{"formula": "Cd4HgS5", "sg": "I-4m2", "xc": "HISS", "computed band gap [eV]": 2.13}
{"formula": "Mg4S2SeTe", "sg": "Amm2", "xc": "DFT-r2SCAN", "lowest optical phonon at the zone centre (negative if imaginary) [cm⁻¹]": 52.48}
{"formula": "Sn2Pb2STe2Se", "sg": "Pm", "xc": "DFT-r2SCAN", "remark": "doubtful: it includes the strain energy of another functional's geometry", "energy of formation [eV/atom]": -0.43}
{"formula": "MgCd2Sn2Te5", "sg": "I-4m2", "xc": "r2SCAN+SOC", "computed band gap [eV]": 0.16}
{"formula": "In2GaAsSb2", "sg": "P-4m2", "xc": "DFT-HSE06", "remark": "doubtful: the gap is so narrow that the bands may be inverted", "hole mass (harmonic mean over directions) [m_e]": 0.049}
{"formula": "Li2InGaSe4", "sg": "I-4", "xc": "DFT-PBEsol", "lowest optical phonon at the zone centre (negative if imaginary) [cm⁻¹]": 61.57, "mean electronic relative permittivity": 6.035, "long-wavelength refractive index (mean over directions)": 2.457}
{"formula": "ZnSe", "sg": "P42/mnm", "xc": "DFT-PBEsol", "highest zone-centre vibration of the computed cell [cm⁻¹]": 232.9}
{"formula": "Mn2CoAl", "sg": "F-43m", "case": "-3% biaxial strain in the (110) plane", "xc": "r2SCAN+rVV10", "energy relative to the unstrained cell [meV/atom]": 26.48, "mean in-plane stress, positive in tension [GPa]": -11.82}
{"formula": "GeSi7", "sg": "Pmm2", "xc": "DFT-PBEsol", "lowest optical phonon at the zone centre (negative if imaginary) [cm⁻¹]": 106.5, "mean lattice thermal conductivity at 300 K [W/(m K)]": 51.30, "mean lattice thermal conductivity at 300 K with a single isotope of each element [W/(m K)]": 55.62}
{"formula": "In2Ga3AlSb6", "sg": "P3m1", "xc": "DFT-r2SCAN", "density [g/cm³]": 5.339, "mean distance to the nearest neighbour [Å]": 2.691, "lattice constant a [Å]": 4.425, "lattice constant c [Å]": 21.94, "mean distance from the Sb site to its 4 nearest neighbours [Å]": 2.722}
{"formula": "CuZn3Te4", "sg": "P-43m", "case": "under biaxial strain of +1% in the (110) plane", "xc": "DFT-r2SCAN", "lowest optical phonon at the zone centre (negative if imaginary) [cm⁻¹]": 59.46}
{"formula": "VAg2", "sg": "Cmcm", "xc": "DFT-PBEsol", "remark": "not the ground state", "lowest optical phonon at the zone centre (negative if imaginary) [cm⁻¹]": 88.35}
{"formula": "AgTlSe2", "sg": "R-3m", "case": "under biaxial strain of +1.2% in the (11-20) plane", "xc": "PET-MAD-S 1.6 (machine-learned potential)", "volume [Å³/atom]": 23.6, "measured": "unstrained AgTlSe2 (P-31m): volume = 28.01 Å³/atom (diffraction)"}
{"formula": "antiperovskite Mg3NAs", "xc": "LAK", "volume [Å³/atom]": 14.8}
{"formula": "Hf2V3Co", "sg": "R-3m", "case": "+2% uniaxial strain parallel to [11-20]", "xc": "DFT-r2SCAN", "volume [Å³/atom]": 15.5}
{"formula": "Ti3MoSi2", "sg": "P-3m1", "case": "on the lattice of Ti3MoAl2", "xc": "revTPSS", "density of states within about 0.2 eV of the Fermi level [states/eV per atom]": 0.800}
{"formula": "LiTl2AlCl6", "sg": "Fm-3m", "xc": "SevenNet-0 (machine-learned potential)", "energy of formation [eV/atom]": -1.46}
{"formula": "Sc2S2BrI", "sg": "Pmm2", "xc": "PET-OMat-S+D3(BJ) (machine-learned potential)", "lowest optical phonon at the zone centre (negative if imaginary) [cm⁻¹]": 58.09}
{"formula": "Ni6SnSb", "sg": "P-6m2", "xc": "PBEsol+SOC", "density of states within about 0.2 eV of the Fermi level [states/eV per atom]": 0.659}
{"formula": "Ti3C2V", "sg": "P63/mmc", "xc": "HISS", "volume [Å³/atom]": 12.1}
{"formula": "CdHgS2", "sg": "P3m1", "case": "m/n superlattice, m = 3, n = 3", "xc": "DFT-r2SCAN", "remark": "doubtful", "lattice thermal conductivity along the c axis at 300 K [W/(m K)]": 0.922}
{"formula": "Co2HfSi2", "sg": "I4/mmm", "case": "+3.6% shear strain between [100] and [001]", "xc": "DFT-HSE06", "density of states within about 0.2 eV of the Fermi level [states/eV per atom]": 0.286, "energy relative to the unstrained cell [meV/atom]": 7.151, "shear stress [GPa]": 4.922}
{"formula": "TiZrTaSe6", "sg": "P3m1", "case": "ε_biax = +1.5% in the (0001) plane, all other strains zero", "xc": "DFT-HSE06", "computed band gap [eV]": 0.00}
{"formula": "γ-GaSe", "sg": "R3m", "xc": "DFT (LDA)", "volume [Å³/atom]": 23.8, "measured": "GaSe (P63/mmc): volume = 24.13 Å³/atom (diffraction)"}